Computed values

Q: What does DFT-PBEsol give for a (11-20)-oriented ZrNbCN surface (#160) (8.0 Å slab)?
A: The avg. NN distance rNN is 2.119 angstrom, the film thickness (nucleus to nucleus) is 6.355 angstrom and the minimum atomic pair distance r_min is 2.044 angstrom.

Q: What does DFT-HSE06 give for the (110) surface of Pb2SSe (P4mm) (15.3 Å film)?
A: The calculated Eg^dir is 1.153 eV.
When bulk PbS0.5Se0.5 (alloy, Fm-3m) is measured, the band gap is 0.33 eV (300 K).

Q: What does r²SCAN+rVV10 give for MgMn6Sn5Ge (P6mm)?
A: The total magnetic moment per atom is 1.54 μ_B/atom.

Task: estimate the PBE+D3(BJ) result for Nb3MoS8 (#8).
Answer: average volume per atom 18.1 Å³ per atom

Q: What does DFT-PBE give for a (11-20)-oriented NaSn2As2 surface (#166) (6.1 Å slab)?
A: The avg. NN distance rNN is 2.735 angstrom, the film thickness (nucleus to nucleus) is 4.227 angstrom and the minimum atomic pair distance r_min is 2.640 angstrom.

Q: What does DFT-r2SCAN give for Li4Zn4As3P (#215)?
A: The calculated band gap Eg is 1.34 eV.

Task: estimate the DFT-PBEsol result for LiZnPTe2Se2 (C2).
Answer: harmonic average of the effective mass of holes over crystal directions 0.580 m_e and mixing energy relative to LiZnPTe4 and LiZnPSe4 in the I-4 structure 3.049 meV atom⁻¹

Q: What does DFT (LDA) give for a Ga-for-Si substitution (GaSi) in 2H-SiC (#186) (5.56% Ga substitution) (remark: doubtful)?
A: The net spin magnetisation per cell is 0.000 μ_B and the maximum local spin moment is 0.000 μ_B.